Y3SiGeF in P-4m2, m/n superlattice, m = 2, n = 2 by DFT (PBE) => average DOS within approximately ±0.4 eV of the Fermi level 0.683 states/eV per atom
MoWS2Se2 in P-6m2, 1 + 1 superlattice by PBE+D3(BJ) => ρ_calc 7.505 g/cm^3, average nearest-neighbour interatomic distance 2.469 Å, cell length a 3.214 Å, cell parameter along the c axis 12.41 Å, Mo–neighbour distance averaged over the 6 closest atoms 2.414 Å, W–neighbour distance averaged over the 6 closest atoms 2.525 Å
CdLiB2 in P-3m1, m/n superlattice, m = 2, n = 2 by DFT (PBEsol) => heat of formation 0.2 eV per atom
Hf3CN in R32 by DFT-LDA (remark: doubtful: it includes the strain energy of another functional's geometry) => heat of formation -1.2 eV per atom
NbW in P4/mmm, 3 + 3 superlattice by MACE-MPA-0 (machine-learned potential) => volume 17 Å^3/atom
hafnium titanate in I-4m2, m/n superlattice, m = 1, n = 1 by B3LYP => computed E_g 4.0 eV [measured: HfTiO4 (orthorhombic, Pbcn): optical gap = 3.42 eV (film, annealed, indirect allowed transition, XPS Hf:Ti 0.38:0.62, optical absorption)]
GeBiSbSe4, nanosheet, double layer, interlayer rotation 180°, Se over a subsurface Se site by rSCAN => average DOS within approximately ±0.2 eV of the Fermi level 0.050 states/eV per atom
GaInSTe, nanosheet, bilayer, one layer rotated by 180°, S directly above Te by DFT-LDA (remark: doubtful) => electron affinity (EA) 4.1 eV
GeSb2S4, sheet, two layers, parallel, S over a deeper S by DFT-LDA (remark: doubtful) => workfunction 4.8 eV
AuAgCs2O2 in C2/m, m/n superlattice, m = 1, n = 1 by DFT (PBE) => conduction-band effective mass 1.03 m_e
VLi2Se2 in Fmm2 by DFT (PBE) => average DOS within approximately ±0.4 eV of the Fermi level 0.513 states/eV per atom, spin polarisation in the vicinity of the Fermi level 78.39 %, highest spin moment of any atom 2.398 μ_B
HfSTe, sheet, two layers, parallel, Te over Hf by DFT-LDA (remark: doubtful) => workfunction 5.2 eV
SnHfPbBaO6 in P4/mmm, m/n superlattice, m = 2, n = 2 by DFT (PBEsol) (remark: doubtful) => harmonic mean of the directional hole effective masses 1.651 m_e
ferroelectric lithium niobate by vdW-DF-C09 => volume 11 Å^3/atom [measured: volume = 10.61 Å³/atom (293 K, diffraction)]
SiSSe, nanosheet, bilayer, one layer rotated by 180°, Se directly above Se by HSE06@PBE => computed E_g 1.1 eV
tantalum diarsenide in C2/m by DFT (PBE) => volume 18 Å^3/atom
GaInSSe, nanosheet by r2SCAN+D3(BJ) (remark: doubtful) => electron affinity (EA) 3.8 eV
AlIn3PNSb2 in Pmm2, m/n superlattice, m = 1, n = 1 by PET-OMAD-S (machine-learned potential) => G_Hill 15.12 GPa, Hill Young's modulus E_H 42.00 GPa, largest normal-mode wavenumber at the simulation cell's Brillouin-zone center 492.2 cm⁻¹
Sb2Se2Te, nanosheet, bilayer, one layer rotated by 180°, Se directly above Se by HSE06@PBE => computed minimum direct band gap 0.634 eV
AlSb in F-43m by PET-OMAD-S (machine-learned potential) => heat of formation -0.1 eV per atom [measured: formation enthalpy = -50.4 kJ/mol (zincblende, 298.15 K)]
Ta2TiHfN4 in Pmm2, m/n superlattice, m = 2, n = 2 by PET-MAD-S 1.6 (machine-learned potential) => volume 11 Å^3/atom
Ni2PtPdCo2Fe2 in Pmmm, m/n superlattice, m = 1, n = 1 by DFT (PBEsol) => magnetization M 1.4 μ_B/atom
NbTaAg2O6 in R32, m/n superlattice, m = 2, n = 2 by MACE-MPA-0 (machine-learned potential) => volume 13 Å^3/atom
Ga3AlP2SbAs in Pm, 2 + 2 superlattice by r2SCAN meta-GGA => harmonic mean of the directional hole effective masses 0.228 m_e